Within revTPSS, Mn<sub>3</sub>Sn [P6<sub>3</sub>/mmc, hexagonal] (no spin) is found to have an atomic volume of 13 A^3/atom.
In the lab, ZrSiO4 (phase not stated) shows a density of 4.56 g/cm³ (theoretical density). ZrSiO4 [P321] was studied in DFT (PBEsol), where its D<sub>calc</sub> equals 2.476 g/cm3, its length of lattice vector a equals 5.353 Å, its lattice constant c equals 9.907 Å and its ⟨d<sub>NN</sub>⟩ (Zr site, 4-fold coordination) equals 1.940 Å.
Within hybrid DFT (HSE06), SrAl2B2O7 [R32] is found to have a computed minimum direct band gap of 6.414 eV.
LiMg<sub>2</sub>Pt [Fm-3m, cubic] (-1% biaxial strain in the (111) plane) was studied in DFT (LDA), where its density of electronic states g(E) within roughly 0.2 eV on either side of the Fermi level equals 0.346 states/eV per atom, its ⟨v<sub>F</sub>⟩ equals 8.460 10⁵ m/s, its total energy per atom referenced to zero strain equals 2.075 meV per atom and its average in-plane normal stress (+ tensile, − compressive) equals -1.902 GPa.
antimony [Pm-3m, cubic] (at 2 GPa) was studied in DFT (PBEsol) (remark: doubtful), where its density of electronic states g(E) within roughly 0.2 eV on either side of the Fermi level equals 0.473 states/eV per atom.
Experimentally, Pd2Si (P-62m) has a plasma energy of 2.8 eV (Drude fit to optical constants). Within DFT (PBE), palladium silicide [I4/mmm, tetragonal] is found to have a density of electronic states g(E) within roughly 0.2 eV on either side of the Fermi level of 0.419 states/eV per atom, a ⟨v<sub>F</sub>⟩ of 7.143 10⁵ m/s, a Drude ħω_p (rms average over x, y and z) of 6.754 eV, an ω<sub>p</sub> (basal plane) of 5.919 eV, a c-axis Drude plasma frequency of 8.171 eV and an orientationally averaged ρλ figure of merit of 10.20 10⁻¹⁶ Ω m².
Within DFT (LDA), Cs<sub>2</sub>MnSe<sub>2</sub> [Ibam, orthorhombic] is found to have a magnetic moment per atom of 1.0 μB/atom.
Ru<sub>3</sub>PtPdNi [Pmm2, orthorhombic] was studied in PET-OMat-S (machine-learned potential), where its incompressibility equals 244 GPa.
Within DFT (PBE), ordered Ba<sub>0.5</sub>Sr<sub>0.5</sub>F<sub>2</sub> [P4/mmm, tetragonal] is found to have an atomic volume of 19 A^3/atom.
Within Stillinger-Weber (force field), ordered Hg<sub>0.25</sub>Zn<sub>0.75</sub>S [P-4m2, tetragonal] (-1.2% biaxial strain in the (001) plane) is found to have a lowest ω<sub>opt</sub>(Γ) (< 0 if imaginary) of 54.92 1/cm.
Eu<sub>3</sub>Ir<sub>4</sub>In<sub>4</sub> [I-43m, cubic] was studied in PBE+U, where its largest local magnetic moment (spin contribution) equals 6.750 μB.
ordered Ge<sub>0.5</sub>Si<sub>0.5</sub>O<sub>2</sub> [I-4, tetragonal] (+2.4% biaxial strain in the (110) plane, other dimensions held) was studied in DFT (PBEsol), where its computed minimum direct band gap equals 4.641 eV.
RbLaSn2O6 [P4/mmm] was studied in HSE06@PBE, where its computed E<sub>g</sub> equals 3.0 eV.
Within PBE+D3(BJ), WHfS<sub>2</sub>Se<sub>2</sub> [P3m1, trigonal] (on the lattice of WMoS2Se2) is found to have a density of electronic states g(E) within roughly 0.2 eV on either side of the Fermi level of 0.342 states/eV per atom.
Within SevenNet-0 (machine-learned potential), ScNbFe<sub>4</sub> [F-43m, cubic] is found to have a Voigt–Reuss–Hill shear modulus of 53.13 GPa, an aggregate Young's modulus Y (VRH) of 144.0 GPa, a C11 of 218.3 GPa, a C12 of 139.9 GPa, a C44 of 65.10 GPa and a Poisson's ratio (Voigt–Reuss–Hill average) of 0.355.
Within DFT (PBE), Ba<sub>3</sub>ZrTi<sub>2</sub>O<sub>9</sub> [Pmm2, orthorhombic] (+3.6% biaxial strain in the (001) plane, other dimensions held) is found to have a conduction-band effective mass of 0.84 m_0.